{"formula": "BiSF", "sg": "P63mc", "xc": "DFT-LDA", "remark": "doubtful: it includes the strain energy of another functional's geometry", "enthalpy of formation [eV per atom]": -1.37}
{"formula": "tetragonal NiPO4", "sg": "No. 88", "case": "pressurized to 6 GPa", "xc": "PBEsol+DMFT", "largest persistent d-electron local moment in the paramagnet [μB]": 2.741, "largest equal-time local magnetic moment of any d shell [μB]": 2.780}
{"formula": "D019 V3Sn", "sg": "P63/mmc", "xc": "r²SCAN", "average volume per atom [Å³ per atom]": 15.4, "experiment": "volume = 15.99 Å³/atom (diffraction)"}
{"formula": "tetragonal Al4Cr", "sg": "No. 87", "xc": "PBEsol+SOC", "computed electronic band gap [eV]": 0.00}
{"formula": "tetragonal AlW6Nb", "sg": "No. 123", "case": "+2.4% biaxial strain in (001), no Poisson relaxation", "xc": "TM", "electronic density of states near the Fermi level (within about 0.2 eV) [states/eV per atom]": 0.781}
{"formula": "rhombohedral ZnPd2NiSc4", "sg": "No. 166", "xc": "HISS+SOC", "average volume per atom [Å³ per atom]": 17.7}
{"formula": "tetragonal Pb2PtLaSi", "sg": "No. 107", "case": "+1.2% axial strain in the [110] direction", "xc": "HSE12", "electronic density of states near the Fermi level (within about 0.2 eV) [states/eV per atom]": 0.235}
{"formula": "monoclinic C4HN5", "sg": "No. 14", "xc": "rVV10", "average volume per atom [Å³ per atom]": 12.2, "experiment": "volume = 12.72 Å³/atom (200 K, diffraction)"}
{"formula": "trigonal NiBaO2", "sg": "No. 152", "case": "↑↑ spin arrangement", "xc": "GGA-PBEsol", "computed electronic band gap [eV]": 0.00}
{"formula": "cubic Cr5Ti3", "sg": "No. 229", "xc": "PET-OMat-S (machine-learned potential)", "lowest optical-branch frequency at the BZ center (negative for an imaginary mode) [cm⁻¹]": 127.3}
{"formula": "V2Nb2O7", "sg": "C2/m", "xc": "HSE", "computed electronic band gap [eV]": 1.04}
{"formula": "tetragonal RhK2CsO2", "sg": "No. 139", "case": "ε_biax = +2% in the (001) plane", "xc": "r²SCAN", "net spin moment [Bohr magnetons per atom]": 0.33}
{"formula": "tetragonal Ni4Mn2SiGe", "sg": "No. 123", "xc": "MS0", "electronic density of states near the Fermi level (within about 0.2 eV) [states/eV per atom]": 0.426, "spin polarization near E_F [%]": -16.97, "largest atomic spin magnetic moment [μB]": 3.722}
{"formula": "orthorhombic AlFe2B2", "sg": "No. 65", "case": "+2.4% axial strain in the [100] direction", "xc": "r²SCAN", "average volume per atom [Å³ per atom]": 9.2, "experiment": "unstrained AlFe2B2 (Cmmm): volume = 9.28 Å³/atom (diffraction)"}
{"formula": "orthorhombic NiZr2Si", "sg": "No. 51", "xc": "GGA-PBEsol", "average volume per atom [Å³ per atom]": 16.9}
{"formula": "orthorhombic Ni4CuPt3", "sg": "No. 25", "xc": "HSE", "remark": "doubtful", "enthalpy of formation [eV per atom]": -0.24}
{"formula": "GaInAl2N4", "sg": "C2/m", "case": "+0.75% uniaxial strain along [001]", "xc": "GGA-PBEsol", "strain energy E_s [meV/atom]": 0.555, "uniaxial stress (+ tensile, − compressive) [GPa]": 2.520}
{"formula": "orthorhombic Bi4Hg2Ba", "sg": "No. 65", "xc": "rev-vdW-DF2", "enthalpy of formation [eV per atom]": -0.26}
{"formula": "trigonal Pt2Co5Mn3", "sg": "No. 156", "xc": "MS-B86bl", "remark": "doubtful", "electronic density of states near the Fermi level (within about 0.2 eV) [states/eV per atom]": 0.987, "largest atomic spin magnetic moment [μB]": 3.267}
{"formula": "orthorhombic Mo2TaZrS8", "sg": "No. 25", "case": "ε_biax = +2% in the (010) plane", "xc": "vdW-DF-C09", "electronic density of states near the Fermi level (within about 0.4 eV) [states/eV per atom]": 0.539}
{"formula": "GaV2C MAX phase", "case": "+1% axial strain in the [1-100] direction", "xc": "r²SCAN+rVV10", "electronic density of states near the Fermi level (within about 0.2 eV) [states/eV per atom]": 0.561, "strain energy E_s [meV/atom]": 1.077, "uniaxial stress (+ tensile, − compressive) [GPa]": 2.957}
{"formula": "monoclinic PtTiZr2Se8", "sg": "No. 10", "case": "pressurized to 1 GPa", "xc": "rev-vdW-DF2", "electronic density of states near the Fermi level (within about 0.4 eV) [states/eV per atom]": 0.282}
{"formula": "rhombohedral SnMg4S2Se3", "sg": "No. 166", "xc": "LAK", "remark": "doubtful: it includes the strain energy of another functional's geometry", "enthalpy of formation [eV per atom]": -1.18}
{"formula": "hexagonal MgBaSi", "sg": "No. 194", "xc": "r²SCAN", "incompressibility [GPa]": 37}